Simulation summary

When alpha-Sn (Fd3̄m) (+1% biaxial strain in the (001) plane) is calculated with GGA-PBEsol, the volume per atom is 35.1 Å^3/atom. In the lab, unstrained Sn (Fd-3m) shows a volume of 34.19 Å³/atom (diffraction).